Simulation summary

- ScInN2 in R-3m: PBE mean electron effective mass 0.73 m_e
- Ba2RuNbO6 in Pmmm: PBEsol net magnetic moment 0.10 μB/atom
- wurtzite AlSb in P63mc, +2.4% biaxial strain in the (0001) plane: PBE energy relative to the unstrained cell 11.28 meV/atom, mean in-plane stress, positive in tension 2.530 GPa
- Co4B3 in C2/c, +3% biaxial strain in the (100) plane: PBEsol density of states within about 0.4 eV of the Fermi level 0.956 states/eV per atom, spin polarisation near the Fermi level -23.50 %, largest spin moment on one atom 0.353 μB
- NbMo2 in Fmmm: PBEsol lowest optical phonon at the zone centre (negative if imaginary) 149.8 cm⁻¹
- SnSb2Te4, 2D slab, +1.6% biaxial strain in its plane: r2SCAN ionization energy 5.19 eV
- bismuth oxyselenide in I4/mmm, +1.5% uniaxial strain along [001]: PBEsol calculated band gap 0.35 eV
- PtRhAl4 in P4/mmm, +4.5% uniaxial strain along [100], other dimensions held: LDA calculated band gap 0.00 eV
- rock salt strontium telluride in Fm-3m, -3.6% biaxial strain in the (111) plane, other dimensions held: PBEsol calculated smallest direct gap 2.075 eV; vs experiment: unstrained SrTe (Fm-3m): smallest direct gap = 3.6 eV (optical spectroscopy)
- monoclinic HfO2 in P21/c, +0.8% uniaxial strain along [010]: PBE hole mass (harmonic mean over directions) 2.676 m_e, energy relative to the unstrained cell 0.599 meV/atom, uniaxial stress, positive in tension 2.065 GPa
- CdMg7S6Te2 in P3m1: LDA (remark: doubtful: it includes the strain energy of another functional's geometry) formation energy -1.20 eV/atom
- In3AlAs4 in Amm2: LAK calculated band gap 1.01 eV
- ScGaO3 in R3c, at 7.5 GPa: CHGNet 0.3.0 (machine-learned potential) volume 10.5 Å³/atom
- Sc2AlN3 in I4/mmm: WC calculated smallest direct gap 0.365 eV
- LaScAl2O6 in P-3m1: PET-OMat-S (machine-learned potential) volume 12.1 Å³/atom
- SnSi7 in P-43m: PET-OMat-S (machine-learned potential) bulk modulus 78 GPa